Calculated properties

LDA gives a sheet of CdSc2Se4 (on the lattice of MgSc2Se4) a calculated minimum direct band gap of 1.242 eV.

GW (G₀W₀@PBE) gives tetragonal tungstia [P4/nmm] (+2.25% uniaxial strain along [001]) a calculated band-gap energy of 1.17 eV. When unstrained WO3 (P21/c) is measured, the band gap is 2.6 eV.

PBE predicts that InGa2Al2P5 [Imm2] has a formation enthalpy of -0.45 eV per atom.

MACE-MPA-0 (machine-learned potential) predicts that TaMo3N4 [P-3m1] has a B0 of 421 GPa.

WC gives rutile tin(IV) oxide (remark: doubtful: it includes the strain energy of another functional's geometry) a formation enthalpy of -1.75 eV per atom. In the lab, it shows a formation enthalpy of -2.006 eV/atom (tetragonal, 298 K).

PET-OMat-S (machine-learned potential) gives Pd3Ni5Si8 [Cm] a B0 of 154 GPa.

optB86b-vdW predicts that ZrTa3C4 [Pmmm] (remark: doubtful: the k-mesh, or the interpolation on it, may be too coarse) has a total DOS at the Fermi energy of 0.359 states/eV per atom.

PBEsol predicts that PtCuOSe [R3m] (-0.5% biaxial strain in the (10-10) plane) has a lattice parameter c of 20.82 Å, a density of 10.50 g cm⁻³, an average nearest-neighbour interatomic distance of 2.070 Å, a shortest Cu–neighbor distance in the first coordination shell of 1.985 Å, a maximum first-shell Cu–neighbour separation r_max of 1.986 Å and an out-of-plane strain normal to (10-10) of 0.972 %.

PBE gives LuHfCr7 [R-3m] an a of 5.023 Å and a lattice parameter c of 35.81 Å.

LDA gives TaW2Mo [C2/c] a density of electronic states g(E) within roughly 0.4 eV on either side of the Fermi level of 0.451 states/eV per atom.

LDA gives SnTaSeTe3 [P3m1] (remark: doubtful: it includes the strain energy of another functional's geometry) a formation enthalpy of -0.15 eV per atom.

r²SCAN gives carborundum [P-6m2] a B0 of 205 GPa. Experimentally, SiC (cubic, F-43m) has a bulk modulus of 225 GPa.

r²SCAN gives ordered Ge0.5Si0.5O2 [Ima2] a formation enthalpy of -2.36 eV per atom.

PBEsol gives L12 Ni3Fe (+2.4% biaxial strain in the (001) plane) a net magnetization of 1.18 μ_B/atom. Measurements on unstrained Ni3Fe (Cu3Au type, Pm-3m) find a saturation moment per atom of 1.2 μB (0 K, ordered state).

EAM (force field) gives TiCo [Pm-3m] (remark: not the ground state) a B0 of 129 GPa. In experiments on it, the bulk modulus is 154 GPa.

PBEsol gives BST 50/50 [Pmm2] a maximum first-shell Ba–neighbour separation r_max of 2.884 Å.